Formula & Symmetry & Case & Theory & Remark & Result & measured \\
\hline
hcp Sr & P63/mmc & - & AM05 & - & average DOS within approximately ±0.2 eV of the Fermi level 1.372 states/eV per atom; mean magnitude of the group velocity on the Fermi surface 2.647 10⁵ m/s; direction-averaged ω$_{p}$ 2.435 eV; unscreened plasma energy in the basal plane 2.188 eV; Drude plasma frequency for light polarized along c 2.867 eV; ⟨ρλ⟩ (orientational average) 29.53 10⁻¹⁶ Ω m² & - \\
NbPd3 & I4/mmm & on the lattice of NbNi3 & r²SCAN & - & average DOS within approximately ±0.2 eV of the Fermi level 0.352 states/eV per atom; mean magnitude of the group velocity on the Fermi surface 5.828 10⁵ m/s & - \\
white tin (tin) & - & - & r²SCAN & - & average DOS within approximately ±0.2 eV of the Fermi level 0.440 states/eV per atom; mean magnitude of the group velocity on the Fermi surface 13.45 10⁵ m/s; isotropic shear modulus μ (Hill approximation) 24.42 GPa; aggregate Young's modulus Y (VRH) 63.92 GPa; elastic modulus C$_{11}$ 81.36 GPa; elastic modulus C$_{12}$ 51.16 GPa & shear modulus = 20.6 GPa (β (tetragonal)), Young's modulus = 55 GPa (polycrystal, rolled), C11 = 72 GPa (β, 301 K), C12 = 61.56 GPa (white tin, single crystal, 288 K) \\
rock-salt hafnium mononitride & Fm-3m, no. 225 & - & AM05 & - & average DOS within approximately ±0.2 eV of the Fermi level 0.293 states/eV per atom; mean magnitude of the group velocity on the Fermi surface 11.28 10⁵ m/s; direction-averaged ω$_{p}$ 9.452 eV; ⟨ρλ⟩ (orientational average) 6.504 10⁻¹⁶ Ω m² & HfN (Fm-3m): plasma energy = 8.09 eV (film, 295 K, Drude-Lorentz fit to published optical spectra) \\
GaTi$_{2}$ & P6$_{3}$/mmc, no. 194 & under biaxial strain of -4.5% in the (0001) plane & GGA-PBEsol & - & average DOS within approximately ±0.2 eV of the Fermi level 0.918 states/eV per atom; direction-averaged ω$_{p}$ 3.487 eV; unscreened plasma energy in the basal plane 3.145 eV; Drude plasma frequency for light polarized along c 4.085 eV; ⟨ρλ⟩ (orientational average) 11.94 10⁻¹⁶ Ω m²; basal-plane resistivity scaling figure of merit (ρ$_{0λ}$) 13.86 10⁻¹⁶ Ω m² & - \\
fcc lithium metal & - & - & DFT-LDA & - & average DOS within approximately ±0.2 eV of the Fermi level 0.505 states/eV per atom; mean magnitude of the group velocity on the Fermi surface 7.812 10⁵ m/s; direction-averaged ω$_{p}$ 6.578 eV; ⟨ρλ⟩ (orientational average) 9.416 10⁻¹⁶ Ω m² & Li (Im-3m): plasma energy = 6.4 eV (by fitting optical data) \\
body-centered cubic rubidium & - & under biaxial strain of +0.8% in the (111) plane & GGA-PBE & - & average DOS within approximately ±0.2 eV of the Fermi level 0.891 states/eV per atom; mean magnitude of the group velocity on the Fermi surface 7.326 10⁵ m/s; direction-averaged ω$_{p}$ 3.785 eV; unscreened plasma energy in the basal plane 3.787 eV; Drude plasma frequency for light polarized along c 3.781 eV; ⟨ρλ⟩ (orientational average) 25.05 10⁻¹⁶ Ω m² & unstrained Rb (Im-3m): plasma energy = 3.65 eV (from optical plasma edge, core polarisation neglected) \\
B2 RhY & Pm-3m, no. 221 & - & optB88-vdW & doubtful & average DOS within approximately ±0.2 eV of the Fermi level 0.374 states/eV per atom; mean magnitude of the group velocity on the Fermi surface 3.489 10⁵ m/s & - \\
CoCuMoNi & I-4m2, no. 119 & - & r²SCAN & - & average DOS within approximately ±0.2 eV of the Fermi level 0.724 states/eV per atom; mean magnitude of the group velocity on the Fermi surface 3.029 10⁵ m/s; direction-averaged ω$_{p}$ 4.325 eV; unscreened plasma energy in the basal plane 5.078 eV; Drude plasma frequency for light polarized along c 2.129 eV; ⟨ρλ⟩ (orientational average) 9.442 10⁻¹⁶ Ω m² & - \\
chromium metal & Im-3m, no. 229 & - & GGA-PBEsol & - & average DOS within approximately ±0.2 eV of the Fermi level 0.687 states/eV per atom; mean magnitude of the group velocity on the Fermi surface 5.403 10⁵ m/s; isotropic shear modulus μ (Hill approximation) 130.0 GPa; aggregate Young's modulus Y (VRH) 338.5 GPa; elastic modulus C$_{11}$ 534.1 GPa; elastic modulus C$_{12}$ 159.1 GPa & shear modulus = 121 GPa (treated as isotropic solid), Young's modulus = 279.1 GPa (isotropic), C11 = 346 GPa (single crystal), C12 = 67.8 GPa (single crystal, 300 K) \\
Heusler Cu$_{2}$GaSc & - & - & DFT-LDA & - & average DOS within approximately ±0.2 eV of the Fermi level 0.327 states/eV per atom; mean magnitude of the group velocity on the Fermi surface 6.220 10⁵ m/s; isotropic shear modulus μ (Hill approximation) 48.44 GPa; aggregate Young's modulus Y (VRH) 129.7 GPa; elastic modulus C$_{11}$ 167.8 GPa; elastic modulus C$_{12}$ 116.5 GPa & - \\
Ru2Ir & P-3m1 & - & r²SCAN & - & average DOS within approximately ±0.2 eV of the Fermi level 0.903 states/eV per atom; mean magnitude of the group velocity on the Fermi surface 6.198 10⁵ m/s & - \\
gamma-CuTi-type AgZr & - & - & revPBE & - & average DOS within approximately ±0.2 eV of the Fermi level 0.556 states/eV per atom; mean magnitude of the group velocity on the Fermi surface 5.004 10⁵ m/s & - \\
C$_{2}$LuNi & Amm2, no. 38 & with the lattice vectors of LaNiC$_{2}$ & optB88-vdW & - & average DOS within approximately ±0.2 eV of the Fermi level 0.286 states/eV per atom; mean magnitude of the group velocity on the Fermi surface 4.241 10⁵ m/s & - \\
Al$_{3}$Pt$_{2}$ & P-3m1, no. 164 & under biaxial strain of +1.5% in the (0001) plane & GGA-PBE & - & average DOS within approximately ±0.2 eV of the Fermi level 0.180 states/eV per atom & - \\
MoNRu & P4/nmm, no. 129 & with the lattice vectors of TaRuN & vdW-DF & - & average DOS within approximately ±0.2 eV of the Fermi level 0.894 states/eV per atom & - \\
L12 trinickel silicide & - & - & r²SCAN & doubtful & average DOS within approximately ±0.2 eV of the Fermi level 0.464 states/eV per atom & - \\
CuIn & P4/nmm, no. 129 & with the lattice vectors of TiCu & rev-vdW-DF2 & - & average DOS within approximately ±0.2 eV of the Fermi level 0.295 states/eV per atom; mean magnitude of the group velocity on the Fermi surface 10.00 10⁵ m/s & - \\
rock-salt scandium phosphide & Fm-3m, no. 225 & - & GGA-PBE & - & average DOS within approximately ±0.2 eV of the Fermi level 0.128 states/eV per atom; direction-averaged ω$_{p}$ 3.006 eV; ⟨ρλ⟩ (orientational average) 39.40 10⁻¹⁶ Ω m² & - \\
TaWMoRh & F-43m & - & vdW-DF-cx & - & average DOS within approximately ±0.2 eV of the Fermi level 1.242 states/eV per atom; mean magnitude of the group velocity on the Fermi surface 3.105 10⁵ m/s & - \\
LaCo2B2 & I4/mmm & +3% uniaxial strain along [001] & PBEsol+SOC & - & average DOS within approximately ±0.2 eV of the Fermi level 0.452 states/eV per atom & - \\
BaIn$_{4}$ & I4/mmm, no. 139 & - & GGA-PBEsol & - & average DOS within approximately ±0.2 eV of the Fermi level 0.260 states/eV per atom; direction-averaged ω$_{p}$ 3.681 eV; unscreened plasma energy in the basal plane 4.103 eV; Drude plasma frequency for light polarized along c 2.642 eV; ⟨ρλ⟩ (orientational average) 33.03 10⁻¹⁶ Ω m²; basal-plane resistivity scaling figure of merit (ρ$_{0λ}$) 27.81 10⁻¹⁶ Ω m² & - \\
Heusler AlCu$_{2}$Hf & - & - & r²SCAN & - & average DOS within approximately ±0.2 eV of the Fermi level 0.277 states/eV per atom; mean magnitude of the group velocity on the Fermi surface 8.276 10⁵ m/s & - \\
CuIr$_{2}$W & P4/mmm, no. 123 & - & GGA-PBE & - & average DOS within approximately ±0.2 eV of the Fermi level 0.806 states/eV per atom; mean magnitude of the group velocity on the Fermi surface 5.163 10⁵ m/s & - \\